Crystal & Symmetry & System & Functional & Atomic volume [Å3/atom] & measured \\
\hline
Mg2IrGa & Fm-3m & - & DFT-r2SCAN & 16 & - \\
Cu$_2$MgO$_4$ & I4$_1$/amd & - & DFT-r2SCAN & 11 & - \\
Li$_4$Mn$_3$Ti$_2$O$_{10}$ & P-1 & - & r2SCAN+U & 10 & - \\
Cu$_2$ZnSiTe$_2$Se$_2$ & C2 & - & DFT-HSE06 & 24 & - \\
monoclinic As1 Cs1 Eu1 S3 & #14 & - & r2SCAN+rVV10 & 28 & volume 27.98 Å³/atom (100 K, diffraction) \\
NaMoO$_3$ & P2$_1$/c & - & r2SCAN+U & 11 & - \\
Ba3PtGa2 & Pnma & - & DFT-r2SCAN & 35 & - \\
BiIrSe & P213 & - & DFT-HSE06 & 21 & - \\
Ag2Al2TeSe3 & C2 & - & HSEsol & 25 & - \\
TeSO$_5$ & P-1 & - & DFT-r2SCAN & 14 & - \\
FeZr11Sn4O32 & P1 & - & DFT-r2SCAN & 12 & - \\
Fe$_3$Ni$_2$N & P4$_1$32 & - & r2SCAN+rVV10 & 10 & - \\
Hf$_6$RuSb$_2$ & P-62m & - & DFT-r2SCAN & 21 & - \\
Ho$_2$Pt$_9$Ge$_3$ & C2/c & - & DFT-r2SCAN & 17 & - \\
PtO2 & Pa-3 & - & DFT-r2SCAN & 10 & - \\
langasite-type La$_3$Ga$_5$ZrO$_{14}$ & - & - & DFT-HSE06 & 13 & - \\
Ti$_5$MnCo$_6$ & Immm & - & DFT-r2SCAN & 13 & - \\
TiNbC & P3m1 & - & DFT-r2SCAN & 14 & - \\
Ga$_2$S$_3$ & R-3m & - & r2SCAN+D4 & 19 & Ga2S3 (Cc): volume 21.34 Å³/atom (294 K, diffraction) \\
Sc15CoGe32 & Cm & - & DFT-r2SCAN & 18 & - \\
LaPd$_6$As$_4$ & P-6m2 & - & DFT-r2SCAN & 17 & - \\
NaZr$_2$Cl$_6$F$_2$ & Immm & - & r2SCAN+rVV10 & 23 & - \\
HfSnO4 & Pmn21 & no spin & DFT-r2SCAN & 12 & - \\
Sr$_7$Mg$_{16}$PdP$_{16}$ & Cm & spin polarization neglected & r2SCANh & 23 & - \\
LaMgAg & P-62m & - & DFT-r2SCAN & 26 & - \\
Y17Ir6AsO36 & P1 & - & r2SCANh & 13 & - \\
CaScO$_2$Cl & C2/m & - & DFT-r2SCAN & 17 & - \\
α-Pt$_2$Si & - & - & DFT-r2SCAN & 15 & volume 15.49 Å³/atom (diffraction) \\
SnGe$_4$Te$_4$Se & R3m & - & HSE06+D3 & 26 & - \\
Y$_9$In$_3$N$_2$ & P-3m1 & - & r2SCAN+rVV10 & 24 & - \\
AuW$_7$Se$_{16}$ & Cm & - & r2SCAN+rVV10 & 21 & - \\
Bi25AlO39 & R3 & no spin & DFT-r2SCAN & 16 & - \\